First-principles data

At the r²SCAN+rVV10 level, Mn7Cl8 (No. 160) (remark: the magnetic order is undecided) shows a largest site-resolved magnetic moment of 4.14 μ_B, a volume magnetization μ0M of 0.10 T and an energy change from FM to the most stable non-FM ordering of -146 meV per magnetic atom.
According to r²SCAN, NaCl-type rhodium monohydride has a largest site-resolved magnetic moment of 0.63 μ_B, a volume magnetization μ0M of 0.52 T, a magnitude of the spin polarization at the Fermi level of 43 % and an energy change from FM to the most stable non-FM ordering of 35 meV per magnetic atom.
According to r²SCAN, Mn3ScN3 (No. 63) has a largest site-resolved magnetic moment of 3.58 μ_B, a volume magnetization μ0M of 0.00 T and a magnitude of the spin polarization at the Fermi level of 0.0 %.
At the r²SCAN level, Ca2CrRuO6 (No. 14) shows a largest site-resolved magnetic moment of 2.17 μ_B, a volume magnetization μ0M of 0.00 T and an energy change from FM to the most stable non-FM ordering of -202 meV per magnetic atom.
According to r²SCAN, Mn5Fe2O4S4 (No. 119) has a largest site-resolved magnetic moment of 4.13 μ_B, a volume magnetization μ0M of 0.24 T and an energy change from FM to the most stable non-FM ordering of -372 meV per magnetic atom.
According to r²SCAN+rVV10, MnPdTe4 (No. 12) has a largest site-resolved magnetic moment of 3.70 μ_B, a volume magnetization μ0M of 0.00 T, a magnitude of the spin polarization at the Fermi level of 0.0 % and an energy change from FM to the most stable non-FM ordering of -7 meV per magnetic atom.
According to r²SCAN+U, ZnCo3Fe8O16 (No. 1) has a largest site-resolved magnetic moment of 3.96 μ_B, a volume magnetization μ0M of 0.51 T and an energy change from FM to the most stable non-FM ordering of -159 meV per magnetic atom.
According to GGA-PBE, Cs4CuO4 (No. 12) has a largest site-resolved magnetic moment of 0.22 μ_B, a volume magnetization μ0M of 0.05 T and an energy change from FM to the most stable non-FM ordering of 0.0 meV per magnetic atom.
At the r²SCAN level, Ba2FeOsO6 (No. 166) shows a largest site-resolved magnetic moment of 3.82 μ_B and a volume magnetization μ0M of 0.00 T.
According to r²SCAN, ordered NiSe0.5S0.5 (No. 187) has a largest site-resolved magnetic moment of 1.18 μ_B, a volume magnetization μ0M of 0.00 T and an energy change from FM to the most stable non-FM ordering of -230 meV per magnetic atom.
At the GGA-PBE level, GdRu4Si4 (No. 129) shows a largest site-resolved magnetic moment of 6.95 μ_B, a volume magnetization μ0M of 0.00 T, a magnitude of the spin polarization at the Fermi level of 0.0 % and an energy change from FM to the most stable non-FM ordering of -1 meV per magnetic atom.
According to r²SCAN+U+rVV10, LiVMoCl6 (No. 149) has a largest site-resolved magnetic moment of 2.49 μ_B and a volume magnetization μ0M of 0.34 T.
According to r²SCAN+rVV10, EuHg2Bi (No. 225) has a largest site-resolved magnetic moment of 6.89 μ_B, a volume magnetization μ0M of 0.76 T, a magnitude of the spin polarization at the Fermi level of 10 % and an energy change from FM to the most stable non-FM ordering of 8 meV per magnetic atom.
According to r²SCAN+U, AgCrF4 (P21/c) has a largest site-resolved magnetic moment of 2.38 μ_B, a volume magnetization μ0M of 0.00 T and an energy change from FM to the most stable non-FM ordering of -1 meV per magnetic atom.
At the r²SCAN+U level, KFeO2 (potassium monoferrite) (No. 92) shows a largest site-resolved magnetic moment of 3.68 μ_B, a volume magnetization μ0M of 0.00 T and an energy change from FM to the most stable non-FM ordering of -319 meV per magnetic atom. Experiment gives KFeO2 (Pbca) an ordered moment of 3.91 μB (for Fe, neutron powder diffraction).
According to GGA-PBE, VOF (vanadium(III) oxyfluoride) (No. 14) has a largest site-resolved magnetic moment of 1.50 μ_B, a volume magnetization μ0M of 0.69 T, a magnitude of the spin polarization at the Fermi level of 100 % and an energy change from FM to the most stable non-FM ordering of 1 meV per magnetic atom.
According to r²SCAN, KMnF5 (P4/mmm) has a largest site-resolved magnetic moment of 2.38 μ_B, a volume magnetization μ0M of 0.00 T and an energy change from FM to the most stable non-FM ordering of -11 meV per magnetic atom.
At the r²SCAN+U level, normal spinel manganese gallium oxide shows a largest site-resolved magnetic moment of 4.05 μ_B, a volume magnetization μ0M of 0.00 T and an energy change from FM to the most stable non-FM ordering of -24 meV per magnetic atom. In the lab, it shows an ordered moment of 3.6 μB (spinel, for Mn, Mn2+ on tetrahedral A sites, neutron diffraction).
According to r²SCAN+U, Pr4Mn3GeO12 (No. 2) (remark: 4f moments left out) has a largest site-resolved magnetic moment of 4.04 μ_B, a volume magnetization μ0M of 0.62 T and an energy change from FM to the most stable non-FM ordering of 18.8 meV per magnetic atom.
According to r²SCAN, La6CoBi2 (P21/c) has a largest site-resolved magnetic moment of 0.13 μ_B and a volume magnetization μ0M of 0.04 T.
According to GGA-PBE, UScBi2 (No. 166) has a largest site-resolved magnetic moment of 2.51 μ_B, a volume magnetization μ0M of 0.00 T, a magnitude of the spin polarization at the Fermi level of 0.0 % and an energy change from FM to the most stable non-FM ordering of -10 meV per magnetic atom.
According to r²SCAN+U, Fe9Ge3O16 (No. 6) has a largest site-resolved magnetic moment of 3.92 μ_B, a volume magnetization μ0M of 0.00 T and an energy change from FM to the most stable non-FM ordering of -64.5 meV per magnetic atom.
According to r²SCAN, Co2Pd2Pt (I4/mmm) has a largest site-resolved magnetic moment of 2.23 μ_B, a volume magnetization μ0M of 0.89 T, a magnitude of the spin polarization at the Fermi level of 58 % and an energy change from FM to the most stable non-FM ordering of 30 meV per magnetic atom.
According to r²SCAN+U+rVV10, RbCrCl3 (No. 15) has a largest site-resolved magnetic moment of 3.41 μ_B, a volume magnetization μ0M of 0.00 T and an energy change from FM to the most stable non-FM ordering of -39 meV per magnetic atom.